WTiMo₂Se₈ (Imm2) / r2SCAN+rVV10 / theoretical band gap 0.00 eV
Rh2O3(II)-type Fe₂O₃, under biaxial strain of -2.25% in the (100) plane / r2SCAN / theoretical band gap 0.19 eV [measured: unstrained Fe2O3 (hematite (corundum type), R-3c): band gap 2.0 eV (literature experiment)]
Cs₂TaSBr₅ (I4mm) / PET-OMAD-S (machine-learned potential) / elastic constant C44 6.89 GPa / Poisson's ratio (Hill average) 0.278 / longitudinal speed of sound in a polycrystal 2.017 km/s / transverse speed of sound in a polycrystal 1.117 km/s / elastic Debye temperature 115.3 K
Sc3IrGaAl2SnGe (Ima2) / PET-OMat-S (machine-learned potential) / lowest optical phonon at the zone centre (negative if imaginary) 68.87 cm⁻¹